{"compound": "Ca3Cd2As4", "space_group": "C2/m", "method": "DFT (r2SCAN)", "mean distance from the Cd site to its 4 nearest neighbours [Å]": 2.721}
{"compound": "rock-salt CdS", "space_group": "Fm-3m", "method": "DFT-PBEsol", "density [g/cm³]": 6.075, "mean distance to the nearest neighbour [Å]": 2.703, "lattice constant a [Å]": 5.406, "shortest distance from Cd to another atom [Å]": 2.703, "observed": "a = 5.464 Å (powder); CdS (greenockite, hexagonal, P63mc): density 4.82 g/cm³"}
{"compound": "YCuTe2", "space_group": "P-3m1", "method": "DFT-PBEsol", "elastic constant C44 [GPa]": 30.83, "Poisson's ratio (Hill average)": 0.316, "longitudinal speed of sound in a polycrystal [km/s]": 3.792, "transverse speed of sound in a polycrystal [km/s]": 1.968, "elastic Debye temperature [K]": 225.4}
{"compound": "PtAg3", "space_group": "Pm-3m", "system": "at 4 GPa", "method": "EAM (force field)", "volume [Å³ per atom]": 15.5}